Calculated properties

When KYIn2Br6 in R3 is calculated with MS0, the computed largest eigenvalue gap in the neighborhood of the Fermi level is 3.404 eV and the computed energy gap between occupied and unoccupied states is 3.404 eV.

We ran DD-r2SCANH on substitutional Co on the Zr site in ZrGeO4 in I41/a (x_Co = 10%) and found that its computed largest eigenvalue gap in the neighborhood of the Fermi level is 3.391 eV, its computed energy gap between occupied and unoccupied states is 2.644 eV, its total magnetic moment per cell is 5 μ_B and its largest atomic spin magnetic moment is 3.424 μ_B.

We ran DFT (LDA) on Cd2Mg2S3Se in R3m and found that its computed largest eigenvalue gap in the neighborhood of the Fermi level is 0.996 eV and its computed energy gap between occupied and unoccupied states is 0.996 eV.

We ran rSCAN on AlBN2 in P3m1 and found that its computed largest eigenvalue gap in the neighborhood of the Fermi level is 4.894 eV and its computed energy gap between occupied and unoccupied states is 4.894 eV.

When substitutional I on the Br site in a sheet of YFBr2 (1/18 substitution) is calculated with DFT-HSE06, the computed largest eigenvalue gap in the neighborhood of the Fermi level is 4.551 eV and the computed energy gap between occupied and unoccupied states is 4.551 eV.

We ran PBEsol+U on high-pressure delta-V2O5 and found that its computed largest eigenvalue gap in the neighborhood of the Fermi level is 1.726 eV and its computed energy gap between occupied and unoccupied states is 1.726 eV. Experimentally, V2O5 (layered bulk V2O5, Pmmn) has an optical gap of 2.35 eV (optical measurement from earlier literature).

We ran r2SCAN+D3(BJ)-ATM on substitutional Re on the Ga site in GaN (x_Re = 4.17%) and found that its computed largest eigenvalue gap in the neighborhood of the Fermi level is 2.493 eV and its computed energy gap between occupied and unoccupied states is 0.000 eV. Experiment gives undoped GaN (hexagonal, P63mc) a band gap of 3.5 eV (0 K).

We ran DSH on Te substituting for S in K2MoO2S2 in C2/c (1 in 8) and found that its computed largest eigenvalue gap in the neighborhood of the Fermi level is 3.614 eV and its computed energy gap between occupied and unoccupied states is 3.614 eV.

We ran HSE06+D3(BJ) on substitutional Cl on the S site in LaSAt in R-3m (1/8 substitution) and found that its computed largest eigenvalue gap in the neighborhood of the Fermi level is 2.673 eV, its computed energy gap between occupied and unoccupied states is 0.535 eV, its total magnetic moment per cell is 1 μ_B and its largest atomic spin magnetic moment is 0.074 μ_B.

We ran GW (G₀W₀@r2SCAN) on a neutral S vacancy in Hg4S2SeTe in I-42m (32 atoms per supercell) (remark: doubtful) and found that its computed largest eigenvalue gap in the neighborhood of the Fermi level is 0.470 eV and its computed energy gap between occupied and unoccupied states is 0.470 eV.

When HgBr2 in P-3m1 is calculated with HSE06+D3(BJ), the computed largest eigenvalue gap in the neighborhood of the Fermi level is 2.625 eV and the computed energy gap between occupied and unoccupied states is 2.625 eV. In experiments on HgBr2 (Cmc21), the band gap is 3.6 eV (diffuse reflectance).

We ran DFT-HSE06 on substitutional Na on the Ca site in Ca2Cs2PAs in P4mm (1/8 substitution) and found that its computed largest eigenvalue gap in the neighborhood of the Fermi level is 1.766 eV, its computed energy gap between occupied and unoccupied states is 0.094 eV, its total magnetic moment per cell is 1 μ_B and its largest atomic spin magnetic moment is 0.172 μ_B.

We ran TASK on substitutional Br on the O site (4-fold site) in BaSiP2O8 in C2/m (1/24 substitution) (remark: doubtful) and found that its computed largest eigenvalue gap in the neighborhood of the Fermi level is 3.217 eV.

When HfZr2SnSe8 in P-3m1 is calculated with r2SCAN+rVV10, the computed largest eigenvalue gap in the neighborhood of the Fermi level is 0.617 eV and the computed energy gap between occupied and unoccupied states is 0.617 eV.

We ran DFT-HSE06 on substitutional Ta on the In site in roquesite (InCuS2) (1/8 substitution) and found that its computed largest eigenvalue gap in the neighborhood of the Fermi level is 0.719 eV, its computed energy gap between occupied and unoccupied states is 0.152 eV, its total magnetic moment per cell is 1.998 μ_B and its largest atomic spin magnetic moment is 1.227 μ_B. When undoped InCuS2 (chalcopyrite, I-42d) is measured, the band gap is 1.54 eV (298 K).

We ran DFT-r2SCAN on substitutional Cl on the S site (next to 3 Sn) in Sn3ZrS4Se4 in C2/m (1/8 substitution) and found that its computed largest eigenvalue gap in the neighborhood of the Fermi level is 0.220 eV and its computed energy gap between occupied and unoccupied states is 0.000 eV.

When substitutional Ba on the Mg site in VMgI4 in R-3m (1/4 substitution) is calculated with DSH, the computed largest eigenvalue gap in the neighborhood of the Fermi level is 4.879 eV, the computed energy gap between occupied and unoccupied states is 4.879 eV, the total magnetic moment per cell is 12 μ_B and the largest atomic spin magnetic moment is 2.877 μ_B.

We ran DFT-HSE06 on Ruddlesden-Popper Mn2Sr3O7 (remark: not the ground state) and found that its computed largest eigenvalue gap in the neighborhood of the Fermi level is 0.846 eV, its computed energy gap between occupied and unoccupied states is 0.846 eV and its largest atomic spin magnetic moment is 2.668 μ_B.

We ran DFT-PBEsol on a neutral Sc vacancy (site 1 of 2) in Sc2Te3 in P-1 (30 atoms per supercell) and found that its computed largest eigenvalue gap in the neighborhood of the Fermi level is 0.221 eV and its computed energy gap between occupied and unoccupied states is 0.000 eV.

We ran optB88-vdW on substitutional Hg on the Sb site (next to 3 Se and 3 Te) in Sb2Se2Te in R3m (1/14 substitution) and found that its computed largest eigenvalue gap in the neighborhood of the Fermi level is 0.230 eV and its computed energy gap between occupied and unoccupied states is 0.000 eV.

We ran DFT-PBEsol on substitutional Cu on the Si site in eulytine (Bi4Si3O12) (1/6 substitution) and found that its computed largest eigenvalue gap in the neighborhood of the Fermi level is 2.923 eV and its computed energy gap between occupied and unoccupied states is 0.000 eV. In experiments on undoped Bi4Si3O12 (I-43d), the optical gap is 4.35 eV (single crystal, transmission cut-off wavelength).

We ran DFT-HSE06 on substitutional Si on the Sb site in AuNa2Rb3Sb2 in R-3m (1/8 substitution) (remark: doubtful) and found that its computed largest eigenvalue gap in the neighborhood of the Fermi level is 0.547 eV and its computed energy gap between occupied and unoccupied states is 0.547 eV.

We ran DFT-HSE06 on substitutional Sb on the Te site in InHg2AgTe4 in I-42m (1/16 substitution) and found that its computed largest eigenvalue gap in the neighborhood of the Fermi level is 0.308 eV and its computed energy gap between occupied and unoccupied states is 0.000 eV.

We ran HISS on Na3Cs3As2 in R-3m and found that its computed largest eigenvalue gap in the neighborhood of the Fermi level is 0.936 eV and its computed energy gap between occupied and unoccupied states is 0.936 eV.